Computed values

At the r2SCANh level, La3AgGeS7 [P63] shows a computed bandgap energy of 2.85 eV. As measured, it has a band gap of 2.5 eV (hexagonal). According to r2SCAN+rVV10, GaSe (gallium selenide) [No. 139] has a V/N of 20.1 Å³/atom. Measurements on GaSe (P63/mmc) find a volume of 24.13 Å³/atom (diffraction). According to DFT-r2SCAN, eta-Hf3N2 [No. 166] has a mass density of 13.53 g/cc, a ΔE vs. competing phases of -27 meV atom⁻¹, a crystal binding energy relative to isolated atoms of 7.40 eV/atom and a DOS(EF) of 0.25 per eV per atom. According to r2SCAN+U, Mn2Te3O8 [C2/c] has an OH* binding free energy ΔG_OH of 0.65 eV. At the DFT-r2SCAN level, La5IrSb2 [Pnma] shows a net spin moment of 0.00 μB per atom. At the HSEsol level, Th2S3-type Ti2O3 shows a formation energy per atom of -3.15 eV/atom. In experiments on Ti2O3 (β, R-3c), the formation enthalpy is -1520.9 kJ/mol (298 K). At the DFT-r2SCAN level, a (112) slab of Y-Ni-In compound YNiIn2 [No. 63] (nonmagnetic calculation) shows an electron work function of 4.00 eV. According to r2SCAN+rVV10, Cl6 Cs2 K1 Sb1 [No. 225] has a mass density of 3.10 g/cc, a ΔE vs. competing phases of 25 meV atom⁻¹ and a crystal binding energy relative to isolated atoms of 3.16 eV/atom.